1. ordered Sn₀.₂₅Ge₀.₁₂₅Si₀.₆₂₅ (P1): HSE06 average volume per atom 24 Å³/atom
2. SnCs₂Cl₂At₂ (I4/mmm), external pressure of 0.5 GPa: HSE06 average volume per atom 43 Å³/atom
3. Fe3Ge (Pm-3m), +3% biaxial strain in the (001) plane: TM average volume per atom 12 Å³/atom [experimental value: unstrained Fe3Ge (P63/mmc): volume 12.21 Å³/atom (diffraction)]
4. Ga₃Zn₄CuY₂ (P-4m2), under biaxial strain of -1% in the (100) plane: SevenNet-0 (machine-learned potential) average volume per atom 18 Å³/atom
5. CH₄N₂O (P2₁2₁2): rVV10 average volume per atom 8 Å³/atom
6. HfSrSb (I4/mmm): SevenNet-l3i5 (machine-learned potential) average volume per atom 29 Å³/atom
7. FeMn (Pmma): MEAM (force field) average volume per atom 12 Å³/atom
8. GaZn₂AgS₄ (Aem2): MACE-MPA-0 (machine-learned potential) average volume per atom 21 Å³/atom
9. Rh₂YB₂C (I4/mmm), external pressure of 20 GPa: TM average volume per atom 11 Å³/atom
10. GeSbTe3 (R3m), +3% biaxial strain in the (0001) plane: rev-vdW-DF2 average volume per atom 30 Å³/atom
11. Ti2Ag3 (Cmcm): PET-OMat-S (machine-learned potential) average volume per atom 17 Å³/atom
12. Al₃InN₃Sb (Cm): PBEsol average volume per atom 16 Å³/atom
13. CuC₂N₃ (Cmcm), -2% axial strain in the [001] direction: HSE06+D3 average volume per atom 14 Å³/atom
14. AgHfGe₂ (P4/nmm): HSE06 average volume per atom 18 Å³/atom
15. Ru6CuRhAl16 (C2/m), +2% biaxial strain in the (001) plane: PBEsol average volume per atom 14 Å³/atom
16. MgCdHgS3 (C2221): PBEsol average volume per atom 24 Å³/atom
17. ordered ZnSe₀.₁₂₅Te₀.₈₇₅ (Pmm2): PBEsol average volume per atom 27 Å³/atom
18. MgHCl (P6₃/mmc), under biaxial strain of +0.75% in the (11-20) plane: PET-OMat-S (machine-learned potential) average volume per atom 20 Å³/atom
19. UCdBa₂O₆ (Fm-3m): r²SCAN average volume per atom 16 Å³/atom
20. mu-Ni₇Ta₆: r²SCAN average volume per atom 14 Å³/atom
21. ReCl₆ (P-31m), under biaxial strain of +1% in the (0001) plane: rev-vdW-DF2 average volume per atom 24 Å³/atom
22. ordered Zn₀.₂Hg₀.₈S (P3m1): PET-OMAD-S (machine-learned potential) average volume per atom 24 Å³/atom
23. Al₂GaNi₄Y (R-3m): LDA average volume per atom 14 Å³/atom
24. C₁₀H₅F₅Fe (P2₁/m), external pressure of 2 GPa: r2SCAN+D3(BJ) average volume per atom 9 Å³/atom [experimental value: C10H5F5Fe (P21/m) at ambient pressure: volume 10.81 Å³/atom (100 K, diffraction)]